| Formula | Symmetry | Method | Remark | Volume [Å³ per atom] | measured |
|---|---|---|---|---|---|
| Co3V | #194 | PET-OMat (a learned potential that was trained on PBE), at its own relaxed structure and not DFT's | - | 10.9 | Co3V (P6/mmm): volume 11.21 Å³/atom (diffraction) |
| Na3Si17 | Fd-3m | BEEF-vdW | - | 20.1 | - |
| orthorhombic perovskite sodium manganese trifluoride | - | r2SCAN+D3 | - | 12.4 | volume 12.76 Å³/atom (diffraction) |
| pyrite-type manganese ditelluride | - | revPBE+D3 | D3 may have made this false | 22.3 | volume 27.89 Å³/atom (diffraction) |
| C40 vanadium disilicide | - | LDA | - | 12.2 | volume 12.82 Å³/atom (diffraction) |
| tetragonal LaOCl | P4/nmm | optB88-vdW | - | 19.5 | volume 19.47 Å³/atom (293 K, diffraction) |
| 3R-zirconium dichloride | - | r2SCAN | - | 22.8 | volume 21.33 Å³/atom (diffraction) |
| tetragonal titanium beryllide | - | B3LYP | - | 8.5 | - |
| Pt5Se4 | #14 | r2SCANh | - | 18.6 | volume 18.35 Å³/atom (diffraction) |
| hexagonal copper(II) sulfide | - | B3LYP | - | 18.2 | volume 17.01 Å³/atom (diffraction) |
| L21 InTiNi2 | - | LAK | - | 14.7 | - |
| Pt2B | #194 | HSE06 | - | 12.6 | - |